Formula	Symmetry	Method	Calculated band gap Eg [eV]	expt.
ReAlSi	P4/nmm, #129	HSE06	1.02	-
La3Bi2Sb	P-3m1, #164	r2SCAN	0.00	-
MgZnP4	P21/c, #14	DD-RSH-CAM with spin-orbit coupling	1.75	-
Zr5IrC3	P4/mmm	r2SCAN	0.00	-
KLiSnAs2	I-4m2, #119	HSEsol	0.64	-
NaLiIn	I-4, #82	r2SCAN	0.00	-
Fr2KScBr6	Fm-3m	r2SCAN+rVV10	3.70	-
Na3Ni5O10Br2	P1, #1	r2SCAN+rVV10	0.63	-
LiCu2Si	Fm-3m, #225	PBE	0.00	-
KH2PO4	Fdd2	HSE06	7.42	KH2PO4 (I-42d): band gap 7.0 eV (298 K)
KTaN2	P212121, #19	HSE06	3.46	KTaN2 (Pbca): band gap 2.5 eV (powder, diffuse reflectance)
CsCdH3	Pnma, #62	r2SCAN	3.91	-